compound; space group; system; theory; remark; result; measured
Cu2Pb4S2Se3; C2/m; -; r²SCAN; -; "density 7.47 g/cm³; energy above competing phases 44 meV/atom; cohesive energy 3.46 eV/atom"; -
AsCu2Ga3S2Se2; I-4m2; -; DD-r2SCANH with spin-orbit coupling; -; calculated band gap 1.01 eV; -
CaN2Ti; I-42d; -; HSE; -; net magnetic moment 0.00 μB per atom; -
Ga6LiNaP8Sn2(11-21) slab; P3m1; -; r2SCAN+rVV10; may be polar; surface energy 1.07 J/m²; -
N2O9Si2Ta6; P-3m1; -; r²SCAN; -; "density 10.09 g/cm³; cohesive energy 7.13 eV/atom"; -
Co2CuNaO4; P-3m1; temperature: 300; Boltzmann equation in PET-MAD, on a structure that the potential relaxed and DFT didn't; -; "mean lattice thermal conductivity at 300 K by the Boltzmann equation in a learned potential 48.91 W/(m K); lattice thermal conductivity in its best direction at 300 K by the Boltzmann equation in a learned potential 65.16 W/(m K); lattice thermal conductivity in its worst direction at 300 K by the Boltzmann equation in a learned potential 16.42 W/(m K); ratio of the best direction's lattice thermal conductivity to the worst's at 300 K by the Boltzmann equation in a learned potential 3.97; mean lattice thermal conductivity with one isotope of each element at 300 K by the Boltzmann equation in a learned potential 49.93 W/(m K); mean width of the phonons, as a share of their frequency, at 300 K by the Boltzmann equation in a learned potential 0.60 %"; -
K3Ni2O4; Cmcm; -; r2SCAN+U; -; calculated band gap 0.96 eV; -
Sc6O5; C2/m; -; r²SCAN; -; volume 12.1 Å³ per atom; -
Cr2Ga7Rh4; R-3m; -; r²SCAN; -; bulk modulus 156 GPa; -
InMgNaPbSe4; Imma; -; r2SCANh; -; formation energy -1.02 eV per atom; -
Ca2O4Pt; Pbam; temperature: 300; Boltzmann equation in PET-MAD, on a structure that the potential relaxed and DFT didn't; -; "share of the lattice thermal conductivity that is tunnelling between modes at 300 K by the Boltzmann equation in a learned potential 1.80 %; share of the heat-carrying phonons' scattering that is by four-phonon collisions at 300 K by the Boltzmann equation in a learned potential 7.1 %; free path beyond which half of the heat is carried at 300 K by the Boltzmann equation in a learned potential 43.1 nm; lattice thermal conductivity along a at 300 K by the Boltzmann equation in a learned potential 7.79 W/(m K); lattice thermal conductivity along b at 300 K by the Boltzmann equation in a learned potential 11.27 W/(m K); lattice thermal conductivity along c at 300 K by the Boltzmann equation in a learned potential 29.03 W/(m K)"; -
24R-CSi; R3m; -; HSE; -; volume 10.3 Å³ per atom; volume 10.37 Å³/atom (24-layer polytype, diffraction)